Simulation summary

When AcN (Fm-3m) is calculated with r²SCAN, the volume per atom is 21.2 Å^3/atom.
We ran r²SCAN+rVV10 on Ca2P2S6 (P21/c) and found that its magnetization M is 0.00 μ_B/atom.
When Sr3ScRhO6 (R-3c) is calculated with LDA, the ΔEf is -2.96 eV per atom.
When Ba2Ir (Cmcm) is calculated with GGA-PBE, the ΔEf is -0.12 eV per atom.
When SiO2: α-quartz with 1 O, 1 P and 3 H added, and 1 Si removed, in charge state +1, structure a1b871 is calculated with PBEsol, the energy difference ΔE with respect to the starting configuration is -1.54 eV.
We ran r²SCAN on TcCoAl4 (P6222) and found that its magnetization M is 0.00 μ_B/atom.
When parascandolaite (MgKF3) is calculated with LDA, the volume per atom is 11.9 Å^3/atom. In experiments on MgKF3 (Pm-3m), the volume is 12.70 Å³/atom (diffraction).
We ran r²SCAN+rVV10 on CdO (Fm-3m, cubic) and found that its mass density is 8.28 g/cm³, its energy above the convex hull of competing phases is -347 meV per atom and its energy of cohesion is 3.40 eV per atom. Experimentally, it has a density of 8.1 g/cm³ (298 K) and a cohesive energy of 148 kcal/mol (six-coordinate structure).
When WSe2: monolayer WSe2 with 1 Au, 1 F and 2 W added, and 3 Se removed, structure 47b8dd is calculated with PBEsol, the energy difference ΔE with respect to the starting configuration is -4.00 eV.
When the (010) surface of K7LiSc8Cl16F16 (C2) is calculated with r²SCAN, the surface energy γ is 0.27 J m⁻².
We ran r²SCAN on Na2GeTeO6 (R3, rhombohedral) and found that its mass density is 4.74 g/cm³, its energy above the convex hull of competing phases is -44 meV per atom and its energy of cohesion is 4.22 eV per atom.
We ran a hybrid's calculation of manganese's light (HSE06 ΔSCF on r²SCAN+U's structure, scaled to measurement) on defect chalcopyrite Al2CdS4 and found that its photon energy of Mn(II) emission is 2.12 eV.